At the HSE12s level, Te3Ti (P4/mmm) shows a maximum spin magnetic moment on a single atom of 1.652 μ_B. According to HSE06+D3, Br4ClIZr2 (Cm) (Cm order with 33% unlike pairs) has a density ρ of 4.011 g cm⁻³, a mean nearest-neighbour distance of 2.665 Å, a lattice constant a of 14.54 Å, a b lattice parameter of 12.04 Å, a cell parameter along the c axis of 9.608 Å and a conventional unit cell angle β of 101.1 degrees. According to r2SCAN, CrB-type VB (Cmcm) has a lattice constant a of 3.033 Å, a b lattice parameter of 8.011 Å, a cell parameter along the c axis of 2.959 Å, a density ρ of 5.703 g cm⁻³, a mean nearest-neighbour distance of 2.007 Å and a minimum first-shell distance around B of 1.789 Å. In the lab, VB (Cmcm) shows a = 3.062, b = 8.05, c = 2.973 Å (295 K, diffraction, on the paper's own axes) and a density of 5.6 g/cm³ (specific gravity). At the HSE06+D3(BJ) level, C16H14IN3S2 (P1) shows an electron effective mass of 3.37 m_e.